Calculated properties

formula & symmetry & system & functional & remark & result & experiment \\
\hline
Nb$_8$Ni$_2$SiSn & P422 & +0.75% biaxial strain in the (110) plane & PBEsol & - & calculated band gap E$_g$ 0.00 eV & - \\
O$_6$SW & P6/mmm & - & PBEsol & doubtful: it includes the strain energy of another functional's geometry & ΔH$_f$ -1.12 eV per atom & - \\
Se$_4$SnV & P2/m & - & optB86b-vdW & - & magnetization M 0.00 μB per atom & - \\
AlO$_3$Sc & R3c & - & PBEsol & - & cell volume per atom 9.8 Å^3/atom & AlO3Sc (Pnma): volume = 9.30 Å³/atom (283 K, diffraction) \\
Mn$_2$STe & R$\bar{3}$m & - & PET-OMat-S (machine-learned potential) & - & ΔH$_f$ -0.28 eV per atom & - \\
MgZnO2 & P4/mmm & -3% uniaxial strain along [110] & rigid-ion Morse (force field) & - & strain energy 7.457 meV atom⁻¹; axial stress under uniaxial loading (tensile positive) -9.108 GPa & - \\
MoO$_6$Re & P4mm & - & RPBE & - & DOS near E$_F$ (about ±0.2 eV) 0.169 states/eV per atom & - \\
InAlAs2 & Amm2 & - & r2SCAN & doubtful & K$_0$ 80 GPa & - \\